With r2SCAN+rVV10, we obtain for InAlAsSb [P3m1] a theoretical widest band gap in the vicinity of the Fermi level of 0.351 eV and a theoretical energy gap between occupied and unoccupied states of 0.351 eV.

With DFT (PBE), we obtain for neutral antisite Se on the S sublattice (Se<sub>S</sub>) in a sheet of TaNbS<sub>2</sub>Se<sub>2</sub> (supercell size: 36 atoms, reference: pure elements) (remark: doubtful: it includes the strain energy of another functional's geometry) a formation enthalpy of 0.37 eV.

Calculations on the (001) AgCu<sub>2</sub>Sn surface [Cmcm] (film thickness 6.6 Å) with DFT (PBEsol) yield a specific surface energy of 1.01 J/m².

With r2SCAN meta-GGA, we obtain for Mg5In [P-62m] a unit-cell edge length a of 5.499 Å and a length of lattice vector c of 5.123 Å.

With DFT (PBEsol), we obtain for the (11-20) TlGaPAs surface [R3m] (film thickness 6.2 Å) a VBM depth below vacuum of 5.05 eV.

With PET-OMat-S (machine-learned potential), we obtain for indium arsenide a G<sub>VRH</sub> of 26.13 GPa, an isotropic Young's modulus in the Voigt–Reuss–Hill (VRH) scheme of 66.55 GPa, an elastic constant C<sub>11</sub> of 72.16 GPa, an elastic constant C<sub>12</sub> of 37.37 GPa, an elastic constant C<sub>44</sub> of 34.33 GPa and a Hill-averaged Poisson ratio of 0.274. In experiments on it, the shear modulus is 28 GPa, the Young's modulus is 74 GPa, the C11 is 83.3 GPa (single crystal, 300 K), the C12 is 45.26 GPa, the C44 is 39.6 GPa and the Poisson's ratio is 0.3.

Calculations on N substituting for O in CsO [Immm] (1 in 16) with RPBE+D3 (remark: doubtful: it includes the strain energy of another functional's geometry) yield a ΔE<sub>sub</sub> of 2.80 eV.

With DFT (PBEsol), we obtain for the (11-20) TaNbCN surface [R3m] (film thickness 4.7 Å) a specific surface energy of 3.13 J/m².

With r2SCAN meta-GGA, we obtain for a (001) slab of platinum (thickness ≈ 10 Å) a work function Φ of 5.69 eV.

Calculations on t-zirconium dioxide with HSE06 hybrid DFT yield a theoretical band gap E<sub>g</sub> of 5.70 eV. Experiment gives it a band gap of 5.8 eV (tetragonal).

With LAK, we obtain for LaRu<sub>2</sub>P<sub>2</sub> [I4/mmm] a N(E) within ~0.4 eV of E<sub>F</sub> of 0.457 states/eV per atom.

With r2SCAN meta-GGA, we obtain for a 2D form of Hf<sub>6</sub>Se<sub>10</sub>TeS an electron affinity χ of 4.97 eV.